DFT results

Measurements on unstrained ZnS (phase not stated) find a hole mass of 0.58 m_e (300 K, zincblende and wurtzite not distinguished). According to RPBE+D3, 8H-ZnS (P6₃mc, no. 186) ((101̄0)-plane biaxial strain: -1.5%, cell clamped out of plane) has an orientationally averaged effective hole mass (harmonic average) of 0.426 m_0.
Measurements on unstrained GaSb (zinc blende, F-43m) find a highest zone-centre phonon of 225.6 cm⁻¹ (Raman scattering). At the LDA level, zinc-blende GaSb (F-43m) (-1.5% uniaxial strain along [111]) (remark: without LO-TO splitting) shows a highest phonon wavenumber at q = 0 (without LO–TO splitting) of 233 cm^-1.
At the PBE level, ordered Sn₀.₇₅Ge₀.₂₅ (P4̄m2, no. 115) ((001)-plane biaxial strain: -2.4%, cell clamped out of plane) shows a mean density of states in a window of roughly ±0.2 eV centred on E_F of 0.076 states/eV per atom, an E(ε) − E(0) of 11.62 meV/atom and a mean biaxial stress (tension positive) of -2.454 GPa.
According to PBEsol, L12 TaCo3 (Pm-3m) (-1.5% biaxial strain in the (110) plane) has a mean density of states in a window of roughly ±0.2 eV centred on E_F of 0.940 states/eV per atom, a Fermi-surface average of v_F of 2.642 10⁵ m/s, an E(ε) − E(0) of 9.727 meV/atom and a mean biaxial stress (tension positive) of -8.847 GPa.